DFT results

crystal  space group  system  functional  remark  ionization potential [eV]  observed
CuPt-ordered In2PAs  R3m  (11-20) surface, 6.3 Å film  HSE06@PBE  -  5.4  -
ZrTiSnSe6  -  two-dimensional structure  LDA  doubtful  5.7  -
Al4P2AsSb  R3m  (11-20) surface, 8.1 Å film  LDA  -  5.4  -
CaAl2Si2-type BaCd2As2  P-3m1  (10-11) surface, 13.9 Å film  r²SCAN  -  4.5  -
MoPBr  -  sheet  GGA-PBE  doubtful  3.5  -
monoclinic GeSi4  C2/m, monoclinic  (100)-oriented surface, slab thickness 16.9 Å, H-passivated  HSE06@PBE  -  5.0  -
Ga2SeS  -  two-dimensional structure  PBE+D4  -  6.0  -
4H-zinc selenide  -  (10-10)-oriented surface, film 3.5 angstroms in thickness  GGA-PBEsol  -  5.8  ZnSe (phase not stated): ionisation energy = 6.82 eV (photothreshold)
rutile (titanium dioxide)  -  (001)-oriented surface, film 5.9 angstroms in thickness  LDA  -  7.1  ionisation energy = 7.36 eV (single crystal, (001) face, photoelectron spectroscopy)
tetragonal thallium gallium telluride  I4/mcm, tetragonal  (100)-oriented surface, film 12.5 angstroms in thickness  GGA-PBEsol  -  5.1  -
rh-indium oxide  -  (0001)-oriented surface, film 9.7 angstroms in thickness  GGA-PBEsol  -  6.6  In2O3 (Ia-3): ionisation energy = 8.15 eV
trigonal MgCd2ZnS4  P3m1, trigonal  (11-20)-oriented surface, film 6.0 angstroms in thickness  GGA-PBEsol  -  6.1  -
trigonal magnesium germanium nitride  P3m1, trigonal  (11-20)-oriented surface, film 9.6 angstroms in thickness  HSE06@PBE  -  5.7  -
α-cristobalite-like carbon dioxide  -  (001)-oriented surface, film 5.6 angstroms in thickness  PBE+D4  -  9.1  -
α-GeSe  Pnma  sheet, 1 layer  LDA  -  4.8  GeSe (orthorhombic layered, Pnma): ionisation energy = 5.48 eV (XPS)
rhombohedral AgInGe2O6  R-3, rhombohedral  (11-20)-oriented surface, film 5.2 angstroms in thickness  GGA-PBEsol  -  5.7  -
4H diamond (carbon)  P6_3/mmc, hexagonal  (0001)-oriented surface, slab thickness 16.5 Å, H-passivated  r²SCAN  -  3.3  -
HfSiTe4  Cmc21  (110) surface, 11.4 Å film  HSE  -  5.1  -
As2Se3  -  neutral Se vacancy (site 1 of 2) in a sheet, 30-atom cell  GGA-PBEsol  -  5.2  -
monoclinic LaBa2TaO6  C2/m, monoclinic  (010)-oriented surface, film 12.1 angstroms in thickness  GGA-PBEsol  -  5.0  -
Cd2HgSSe2  Imm2  (100) surface, 8.5 Å film  PBE+D3(BJ)  -  5.6  -
monoclinic Hf3SSe5  Cm, monoclinic  two-dimensional structure, layer count 1  HSE06@PBE  -  6.0  -
rhombohedral Al2PAs  R3m, rhombohedral  (11-20)-oriented surface, film 7.9 angstroms in thickness  rSCAN  -  5.9  -
CaMgC2N4  C2/m  (010) surface, 5.2 Å film  GGA-PBE  -  4.4  -
rhombohedral alumina  R3m, rhombohedral  (11-20)-oriented surface, film 4.5 angstroms in thickness  GGA-PBEsol  -  6.4  -
rhombohedral BiSbSe3  R3m, rhombohedral  two-dimensional structure, 2-layer  LDA  -  5.7  -
rhombohedral Pb2SSe  R-3m, rhombohedral  (11-20)-oriented surface, film 4.2 angstroms in thickness  GGA-PBEsol  -  4.8  -
silicon-I  -  (111)-oriented surface, slab thickness 9.5 Å, H-passivated  r²SCAN  -  5.0  -
stishovite (SiO2)  P42/mnm  (100) surface, 6.4 Å film  HSE06@PBE  -  10.1  SiO2 (amorphous): ionisation energy = 9.4 eV
orthorhombic BaHfTe3  Pnma, orthorhombic  (100)-oriented surface, film 16.1 angstroms in thickness  GGA-PBEsol  -  5.2  -
MgZn3O4  R3m  (11-20) surface, 4.8 Å film  PBE+D3(BJ)  -  5.7  -
zinc-blende indium phosphide  F-43m, cubic  (110)-oriented surface, film 10.5 angstroms in thickness  HSE06@PBE  -  5.6  ionisation energy = 5.69 eV ((110) face, photothreshold)